How well do first-principles methods describe thio-LISICON Li4GeS4?

Band gap
- calculated, r²SCAN+rVV10: 2.90 eV
- calculated, r²SCAN0, on the r²SCAN structure: 4.56 eV
- calculated, BEEF-vdW: 2.56 eV
- calculated, GGA-PBE: 2.47 eV
- calculated, CAM-B3LYP, on the r²SCAN structure: 6.43 eV
- calculated, PBE0: 4.38 eV
- calculated, r2SCAN meta-GGA: 2.97 eV
- calculated, DFT-LDA: 2.26 eV
- calculated, DD-RSH-CAM with spin-orbit coupling, on the r²SCAN structure: 4.73 eV
- calculated, GGA-PBEsol: 2.37 eV
- calculated, revPBE: 2.56 eV
- calculated, GLLB-SC, on the r²SCAN structure: 4.39 eV
- calculated, r²SCANh: 3.64 eV
- calculated, mTASK, on the r²SCAN structure: 4.12 eV
- lab: 4.13 eV (orthorhombic)

Volume
- calculated, DFT-LDA: 17.43 Å³/atom
- calculated, r2SCAN meta-GGA: 18.67 Å³/atom
- calculated, vdW-DF-cx: 18.56 Å³/atom
- calculated, rev-vdW-DF2: 18.53 Å³/atom
- calculated, AM05: 18.65 Å³/atom
- calculated, HSEsol: 18.13 Å³/atom
- calculated, GGA-PBEsol: 18.25 Å³/atom
- calculated, RPBE: 19.89 Å³/atom
- calculated, r²SCANh: 18.59 Å³/atom
- calculated, GGA-PBE: 18.97 Å³/atom
- calculated, revPBE: 19.76 Å³/atom
- calculated, HSE06 hybrid DFT: 18.49 Å³/atom
- calculated, PBE0: 18.59 Å³/atom
- calculated, r²SCAN+D4: 18.39 Å³/atom
- lab: 18.59 Å³/atom (diffraction)

Density
- calculated, r²SCANh: 2.27 g/cm³
- calculated, r²SCAN+rVV10: 2.3 g/cm³
- calculated, r2SCAN meta-GGA: 2.26 g/cm³
- lab: 2.255 g/cm³ (orthorhombic, X-ray density)
- lab: 2.248 g/cm³ (orthorhombic, X-ray density)